Computed values

Calculations on Be4Te3O (P-43m) with DFT (LDA) (remark: without LO-TO splitting) yield a highest phonon wavenumber at q = 0 (without LO–TO splitting) of 576 1/cm.
Calculations on AuGeP2 (#122) with MACE-MPA-0 (machine-learned potential) yield a C44 of 28.72 GPa and a Poisson's ratio (Voigt–Reuss–Hill average) of 0.354.
With DFT-r2SCAN, we obtain for KSrTlCl6 (#149) a volume of 32.9 A^3/atom.
With HSE06+D3(BJ), we obtain for Al2Ge (P-3m1) a volume of 18.4 A^3/atom.
With DFT-PBEsol, we obtain for Ba2Cu2STeSe (#8) ((001) biaxial strain, ε = -1%) a volume of 24.7 A^3/atom.
With DFT-PBEsol, we obtain for HfZr2VN2 (#38) a density of states within about 0.4 eV of the Fermi energy of 0.576 states/eV per atom and an ω_max(Γ) of the simulation cell of 574.1 1/cm.
With DFT-PBEsol, we obtain for Mo2RuIr5Al4 (#139) (-1.6% [100] uniaxial strain) a volume of 13.6 A^3/atom.
Calculations on Na3MnH6 (#148) ((11-20) biaxial strain, ε = -2.4%) with PBEsol+SOC yield a net magnetic moment μ of 0.20 Bohr magnetons per atom.
Calculations on Y6AlCr2N3 (#12) with DFT (LDA) (remark: not the ground state) yield a net magnetic moment μ of 0.67 Bohr magnetons per atom.
Calculations on WRu3Si4 (#146) with r²SCAN+D3(BJ) yield a volume of 13.1 A^3/atom.
When WP2 (C2/m) is measured, the volume is 14.60 Å³/atom (diffraction). Calculations on monoclinic tungsten diphosphide with DFT-r2SCAN yield a volume of 14.7 A^3/atom.
With DFT-r2SCAN, we obtain for Ti2SiGeO8 (#119) a CBM effective mass of 3.62 m0.
With r²SCANh, we obtain for Cu2InGaSe4 (#121) (lattice parameters set to Cu2InGaS4 values) a computed E_g^dir of 1.294 eV.
Calculations on Cs2KRuH6 (#225) with r²SCAN+rVV10 (remark: doubtful: the run may have ended in a false, metastable or unconverged electronic or spin state) yield a density of states within about 0.2 eV of the Fermi energy of 0.770 states/eV per atom and a spin polarization around the Fermi energy of -100 %.
Calculations on YAuS2 (#166) with DFT-PBEsol yield a volume of 26.0 A^3/atom.
With WC, we obtain for AuCuGa2Te4 (I-42m) a volume of 28.2 A^3/atom.
Calculations on HfSnO4 (Cmmm) with DD-RSH-CAM yield a computed E_gap of 5.55 eV.
With DFT-PBEsol, we obtain for ZrSn3S6Se2 (R-3m) a CBM effective mass of 0.44 m0.
Calculations on ZrIr2Pt (P4/mmm) with r²SCAN+rVV10 yield a volume of 15.5 A^3/atom.
In experiments on GaSe (P63mc), the band gap is 3.0 eV (film, 2 layers, 77 K, scanning tunnelling spectroscopy). Calculations on δ-gallium selenide (-1% [11-20] uniaxial strain) with RS-DDH yield a computed E_gap of 2.00 eV.
With SevenNet-0 (machine-learned potential), we obtain for Hf2V2C3 (I4/mmm) a C44 of 79.23 GPa, a Poisson's ratio (Voigt–Reuss–Hill average) of 0.278, a longitudinal sound velocity v_l (polycrystalline) of 5.912 km s⁻¹, a transverse elastic wave velocity in the polycrystal of 3.279 km s⁻¹ and a Debye temperature from elastic constants of 472.5 K.
Calculations on GdScO2 (#166) (under 12 GPa pressure) with DFT-HSE06 yield a computed E_gap of 0.00 eV.
With LAK, we obtain for NbNi2 (Cmcm) (+1.6% biaxial strain in the (001) plane) a density of states within about 0.2 eV of the Fermi energy of 0.596 states/eV per atom.
With DFT-HSE06, we obtain for VNi2Si3 (P-4m2) a ΔE_f of -0.33 eV per atom.